First-principles data

In2Sb2SeTe5 (Cm)
functional: PET-OMAD-S (machine-learned potential)
Voigt–Reuss–Hill shear modulus: 16.63 GPa
Hill-averaged Young's modulus: 43.14 GPa

Y2HfTiO7 (Cm), under an applied pressure of 2.5 GPa
functional: r2SCAN meta-GGA
theoretical Eg (direct): 3.172 eV

GaSe, nanosheet
functional: HSE06 hybrid DFT
VBM depth below vacuum: 6.30 eV

GeSi11 (P-4m2), (001) in-plane biaxial strain of +1.2%
functional: r2SCAN meta-GGA
electron effective mass: 0.27 mₑ

Mn2NiNb2O8 (C2/c)
functional: PBE+U
V/N: 11.9 Å3/atom

cubic K2SiF6, +1.6% axial strain along [001] at fixed cross-section
functional: HSE06@PBE
theoretical energy gap: 9.35 eV
observed: unstrained K2SiF6 (Fm-3m): optical gap 9.6 eV (powder, 7.3 K, exciton peak in synchrotron VUV luminescence excitation spectrum)

Sb2Te3, nanosheet
functional: HSE06@PBE
VBM depth below vacuum: 5.03 eV

YSc3Al2N6 (P-3m1)
functional: DFT (PBE)
theoretical energy gap: 0.23 eV

Zr6BSnSi (P-62c)
functional: DFT-LDA
theoretical energy gap: 0.00 eV

ordered Cs0.5Rb0.5I (P-3m1)
functional: DFT (PBEsol)
hole effective mass mh* harmonically averaged over directions: 1.143 mₑ
Voigt–Reuss–Hill shear modulus: 4.36 GPa
Hill-averaged Young's modulus: 11.47 GPa
C11: 13.22 GPa
C12: 8.50 GPa

β-Si3N4
functional: DFT (PBEsol)
remark: without LO-TO splitting
top zone-centre optical mode: 1040 cm⁻¹
observed: highest zone-centre phonon 1045 cm⁻¹ (beta, ceramic, 300 K, micro-Raman)

FeCl3, nanosheet
functional: r2SCAN meta-GGA
largest atomic spin magnetic moment: 3.986 μB

Ir2Cu (I4/mcm), (001) in-plane biaxial strain of +2%
functional: PET-OMAD-S (machine-learned potential)
strain-induced change in total energy: 13.23 meV per atom
average in-plane stress (tensile positive): 7.829 GPa

CsCl-type GdAg
functional: r2SCAN meta-GGA
total magnetic moment per atom: 3.81 μB/atom

Ga5InSb6 (P3m1)
functional: r2SCAN0
theoretical energy gap: 1.32 eV

KBiHf2O6 (Amm2), (100) in-plane biaxial strain of +0.75%
functional: DFT (PBEsol)
maximum distance from Hf to its first-shell neighbors: 2.161 Å
strain component in the direction normal to (100): -0.424 %